compound	space group	case	experimental value	functional	remark	result
Ti6HfNb2In3	Cmmm	-1.2% biaxial strain in the (001) plane	-	DFT-PBEsol	-	wavenumber of the lowest-lying optical phonon at the Brillouin zone centre (negative if imaginary) 46.49 1/cm
KTaO3	Cmmm	-	KTaO3 (Pm-3m): smallest direct gap = 4.35 eV (single crystal, spectroscopic ellipsometry)	DFT-HSE06	-	calculated minimum direct band gap 4.258 eV
AlSI	#12	-	-	DD-r2SCANH	-	calculated band gap 3.6 eV
MgZnHg4Se4Te2	Cm	at 2 GPa	-	PET-MAD-S 1.6 (machine-learned potential)	without LO-TO splitting	maximum zone-center phonon frequency (no LO-TO splitting) 287 1/cm
InAl3P2Sb2	#115	fixed InGa3P2Sb2 cell	-	DFT-PBEsol	-	calculated band gap 1.0 eV
SnS2	#227	-3.6% [001] uniaxial strain, lateral dimensions fixed	unstrained SnS2 (P-3m1): band gap = 2.31 eV	RS-DDH	-	calculated band gap 2.1 eV
ZrNb3C3	#160	-	-	r2SCAN+SOC	-	ΔH_f -0.7 eV atom⁻¹
Hf2GaN	#194	-	-	LAK	-	ΔH_f -1.2 eV atom⁻¹
Sc4Fe3RuIn4	#44	-	-	PET-OMat-S (machine-learned potential)	-	Hill-averaged shear modulus G_H 44.15 GPa; polycrystalline Young's modulus (Hill) 114.8 GPa; frequency of the highest optical mode at Γ in the computed cell 274.4 1/cm; enthalpy of mixing ΔH_mix from the I4mm end members ScRuIn and ScFeIn 9.378 meV atom⁻¹; polycrystalline Poisson's ratio ν (Hill average) 0.300; longitudinal wave velocity of the polycrystalline aggregate 4.686 km/s
CsBaCO3F	#187	-	-	DFT-HSE06	-	ΔH_f -2.5 eV atom⁻¹
Zr2GaC	#166	-	-	HISS	-	calculated band gap 0.0 eV
Sc2PBi	#194	(11-20) in-plane biaxial strain of +1.5%	-	PET-OMAD-S (machine-learned potential)	without LO-TO splitting	maximum zone-center phonon frequency (no LO-TO splitting) 338 1/cm
ZrTiMo	#107	-	-	DFT-HSE06	-	DOS within ~0.2 eV of E_F 1.047 states/eV per atom; average Fermi velocity 2.956 10⁵ m/s
Ti2Pt2GeSi	#115	(001) in-plane biaxial strain of -2.4%	-	TPSS	-	volume 17 Å3/atom
Mg3Zn2Sn	#123	-	-	DFT-r2SCAN	doubtful	DOS within ~0.4 eV of E_F 0.313 states/eV per atom
Hf2CuGe	#123	-	-	rSCAN	-	DOS within ~0.2 eV of E_F 0.695 states/eV per atom; average Fermi velocity 3.478 10⁵ m/s
SrFe2S4	I4/m	-	-	DFT-r2SCAN	without LO-TO splitting	maximum zone-center phonon frequency (no LO-TO splitting) 397 1/cm
MoNi5	#189	-	-	PET-OMat-S (machine-learned potential)	-	Hill-averaged shear modulus G_H 80.32 GPa; polycrystalline Young's modulus (Hill) 214.4 GPa; c11 341.4 GPa; c12 178.6 GPa; c13 130.8 GPa; c33 377.6 GPa
Mg4TeSe3	#186	-	-	PBEsol+D3	doubtful: it includes the strain energy of another functional's geometry	ΔH_f -1.1 eV atom⁻¹
Pt5SnSi	P4/mmm	-	-	r2SCAN+SOC	-	DOS within ~0.2 eV of E_F 0.154 states/eV per atom
In4N2PAs	#156	-	-	DFT-r2SCAN	-	volume 21 Å3/atom
Ta3HfW2	#123	-	-	r2SCAN-L	-	DOS within ~0.2 eV of E_F 1.056 states/eV per atom
VF2Cl2	#13	at 6 GPa	-	r2SCAN+D3(BJ)	-	unit-cell parameter a 4.571 Å; c lattice constant 4.698 Å; density 3.454 g/cc; average nearest-neighbor distance ⟨d_NN⟩ 1.966 Å; relative volume variation -20.46 %
Li2SiSe3	Cc	on the lattice of Li2SiS3	-	DFT-r2SCAN	-	average nearest-neighbor distance ⟨d_NN⟩ 2.264 Å; Se-site bond distance averaged over the first neighbor shell 2.243 Å
Zn3Be3Se5Te	#156	-	-	DFT-r2SCAN	-	volume 21 Å3/atom
CsScS2O8	#164	-	-	DFT-HSE06	-	volume 17 Å3/atom
Ga2AlNP2	P3m1	+3% biaxial strain in the (0001) plane, other dimensions held	-	DFT-r2SCAN	-	calculated band gap 0.0 eV
W2Ru2GeSi7	#99	-	-	DFT-PBEsol	without LO-TO splitting	maximum zone-center phonon frequency (no LO-TO splitting) 436 1/cm
MgAl2GeN4	#121	-	-	DFT-PBEsol	-	ΔH_f -1.0 eV atom⁻¹
TiOsIrAl	#216	-	-	PET-OMAD-S (machine-learned potential)	-	longitudinal wave velocity of the polycrystalline aggregate 5.428 km/s; v_t (polycrystal) 3.054 km/s; Debye temperature Θ_D from the average sound velocity 420.8 K
CsGaGeBrCl5	#1	fixed RbGaGeBrCl5 cell	-	HSE12s	-	calculated minimum direct band gap 4.248 eV
delta-AuSn	#194	uniaxial strain ∥ [0001]: +0.5%	-	DFT-PBEsol	-	DOS within ~0.2 eV of E_F 0.330 states/eV per atom; average Fermi velocity 11.52 10⁵ m/s; E(ε) − E(0) 0.263 meV atom⁻¹; uniaxial stress (tension positive) 0.682 GPa